crystal  symmetry  system  functional  V/N [Å^3/atom]  measured
cubic NaTaO3  Pm-3m  at 8 GPa  r2SCAN+D3(BJ)-ATM+SOC  11.8  NaTaO3 (Pm-3m) at ambient pressure: volume = 12.15 Å³/atom (diffraction)
CoFeMn2  Immm  (001) plane strained biaxially by +1.6%  PET-OMat-S (machine-learned potential)  11.4  -